Calculations on barite-type lead chromate with PBEsol yield a computed band gap Eg of 1.90 eV. As measured, PbCrO4 (monazite, monoclinic P21/n, P21/c) has a band gap of 2.3 eV (optical absorption).

With HSE06, we obtain for La₂ScLuO₆ [#6] (ε_[001] = +1%, uniaxial) a computed band gap Eg of 5.24 eV.

With PBE, we obtain for a 2D slab of indium oxychloride (InOCl) a computed band gap Eg of 2.55 eV.

With PBE+D3, we obtain for Mg₂AuCu₃ [#166] (-0.75% equibiaxial strain in (0001)) a computed band gap Eg of 0.00 eV.